First-principles data

[r²SCAN] LaCuBiSb (space group P4/nmm): average volume per atom = 26.0 A^3/atom
[r²SCAN+rVV10] MnMoTeO6 (space group P21212): magnetic moment per atom = 0.00 Bohr magnetons per atom
[r²SCAN] BiSi2BO4(BO3)2 (space group C2): magnetic moment per atom = 0.00 Bohr magnetons per atom
[r²SCAN] Na2PbP4O12 (space group P4/nbm): high-frequency dielectric constant ε∞ (r2SCAN) = 2.75
[optB86b-vdW] Ba2PdBr2 (space group P-3m1): formation energy per atom = -1.46 eV per atom
[r²SCAN] Cs3AuO (space group Pm-3m): average volume per atom = 38.8 A^3/atom; vs experimental value: Cs3AuO (P63/mmc): volume 37.49 Å³/atom (diffraction)
[r²SCAN+rVV10] Mg3Mn4O8 (space group R-3m): magnetic moment per atom = 0.00 Bohr magnetons per atom
[HSE06] ilmenite-type sodium niobate: computed band gap = 5.76 eV; vs experimental value: NaNbO3 (Pbcm): band gap 3.48 eV
[r²SCAN+rVV10] FeCoSi (space group P3m1): computed band gap = 0.00 eV
[HSE06] HgZnGeS4 (space group I-4): formation energy per atom = -0.51 eV per atom
[HSE06] La4O4Se3 (space group Amm2): magnetic moment per atom = 0.00 Bohr magnetons per atom
[HSEsol] K2LiAlP2 (space group P-4m2): formation energy per atom = -0.67 eV per atom
[r²SCAN+U fit to orders, Monte Carlo] NiTcO3 (space group R32): antiferromagnetic ordering temperature T_N by total-energy mapping = 524 K
[r²SCAN+rVV10] KNi2Co2Se4 (space group I-4m2): average volume per atom = 19.5 A^3/atom
[r²SCAN+U+rVV10] CoMnGaO4 (space group Imma): ρ = 5.57 g cm⁻³, decomposition energy ΔEd (compound minus competing phases) = 21 meV atom⁻¹
[r²SCAN] Ta4Nb2FeNi2 (space group I4/mcm): average volume per atom = 15.4 A^3/atom